Formula; Symmetry; System; Method; Volume per atom [Å³/atom]; experimental value
silver phosphate; P-43n; -; r2SCANh; 13.6; volume 13.68 Å³/atom (diffraction)
OsSi7O16; C2; -; r2SCAN; 15.2; -
Cd3TeS2; Fdd2; -; r2SCAN+rVV10; 27.9; -
TiRh; P4/mmm; -; r2SCAN; 14.7; volume 14.95 Å³/atom (diffraction)
Y32AlN32; P-43m; spin-unpolarized; r2SCAN; 14.6; -
Nb5Ga4; P63/mcm; -; r2SCAN; 16.6; volume 16.60 Å³/atom (diffraction)
Ca3NiTi8F40; P1; -; PBEsol; 15.4; -
Ti6IrGa; Pm-3; -; PBEsol; 15.4; -